Computed values

PdPt5Ge2Si (No. 38) was studied in r2SCAN, where its volume equals 15.1 Å³ per atom. HgSnSeTe (No. 6) was studied in rVV10, where its lattice constant a equals 4.330 Å, its lattice constant b equals 4.329 Å, its lattice constant c equals 12.54 Å, its density equals 7.432 g/cm³, its mean distance to the nearest neighbour equals 2.950 Å and its β of the conventional cell equals 90.15 °. Experimentally, Li2SO4 (P21/c) has a volume of 11.70 Å³/atom (diffraction). β-Li2SO4 was studied in SevenNet-l3i5 (machine-learned potential), where its volume equals 12.3 Å³ per atom. Ga2LaN3 (No. 164) was studied in PBEsol, where its bulk modulus equals 162 GPa. In experiments on unstrained RuV (CsCl type, Pm-3m), the band gap is 0 eV (a metal, no gap). Within WC, B2 RuV (+1% equibiaxial strain in (001)) is found to have a calculated band gap of 0.00 eV. Within PBE, InScSi2O7 (No. 5) (shear strain of +1.5% between the [010] and [001] directions) is found to have an energy relative to the unstrained cell of 0.750 meV/atom and a shear stress of 1.260 GPa. Experiment gives Si0.8Ge0.2 (alloy, amorphous) an optical gap of 1.62 eV (film, hydrogenated (a-Si1-xGex:H), glow discharge). Within GFN1-xTB (tight binding), GeSi4 (Cm) (+1% biaxial strain in the (100) plane) is found to have a calculated band gap of 0.37 eV. La2Li2Si2Ge (No. 36) was studied in PBEsol, where its lattice constant a equals 4.475 Å, its lattice constant b equals 18.70 Å, its lattice constant c equals 6.882 Å, its density equals 4.850 g/cm³ and its mean distance to the nearest neighbour equals 2.706 Å. Within r2SCAN, BiLiI4 (No. 74) (+0.5% equibiaxial strain in (001)) is found to have a longest distance from Bi to its first shell of neighbours of 3.125 Å and a strain normal to the (001) plane of -0.484 %. Within PBEsol, Nb2S5 (C2/m) is found to have a density of 3.372 g/cm³, a mean distance to the nearest neighbour of 2.281 Å, a lattice constant a of 14.35 Å, a lattice constant b of 4.793 Å, a lattice constant c of 4.958 Å and a β of the conventional cell of 91.05 °. PaIr3 (Pm-3m) (+2.4% biaxial strain in the (001) plane, other dimensions held) was studied in r2SCAN, where its mean distance to the nearest neighbour equals 2.908 Å, its shortest distance from Pa to its first shell of neighbours equals 2.908 Å and its longest distance from Pa to its first shell of neighbours equals 2.942 Å. Within PBE+U, CoAu2F8 (P21/c) is found to have a volume of 15.5 Å³ per atom. Sn6AgCoAu4 (No. 156) was studied in PBEsol, where its density equals 10.85 g/cm³, its mean distance to the nearest neighbour equals 2.722 Å, its lattice constant a equals 4.224 Å, its lattice constant c equals 16.52 Å and its mean distance from the Co site to its 8 nearest neighbours equals 2.623 Å. GaSbP2 (No. 115) (external pressure of 1.5 GPa) was studied in r2SCAN (remark: without LO-TO splitting), where its highest zone-center phonon equals 317 cm⁻¹. Within WC, Pb2SnSi3Ge6 (No. 157) (-2.4% equibiaxial strain in (0001)) is found to have a volume of 24.7 Å³ per atom. Ni3Cu3Sn2 (Pm) was studied in PET-OMat-S (machine-learned potential), where its volume equals 13.5 Å³ per atom. ZrTaBa2O6 (No. 123) (external pressure of 7.5 GPa) was studied in PBEsol, where its change in volume equals -3.817 %. Within optB88-vdW, NbTi2LaO7 (No. 63) is found to have a density of states within about 0.4 eV of the Fermi level of 0.528 states/eV per atom, a spin polarisation near the Fermi level of 57.13 % and a largest spin moment on one atom of 0.554 μB. Within PBEsol, NbTaO4 (No. 47) (external pressure of 3 GPa) is found to have a calculated band gap of 0.00 eV. In experiments on unstrained TiZrBa2O6 (alloy, Pm-3m), the band gap is 3.3 eV (diffuse reflectance). TiZrBa2O6 (No. 123) (shear strain of +3.6% between the [100] and [001] directions) was studied in HSE03, where its calculated band gap equals 3.01 eV. AlGa3P3Sb (No. 156) (fixed Ga3AlAs3Sb cell) was studied in PBEsol, where its bulk modulus equals 46 GPa. ZnHgS2 (No. 160) was studied in LDA, where its volume equals 21.4 Å³ per atom. Within PBEsol+D3(BJ), SnPbPSb (No. 160) is found to have a calculated band gap of 0.32 eV. Within MACE-MPA-0+D3(BJ) (machine-learned potential), PbZrO3 (Pnma) is found to have a formation energy of -2.65 eV per atom.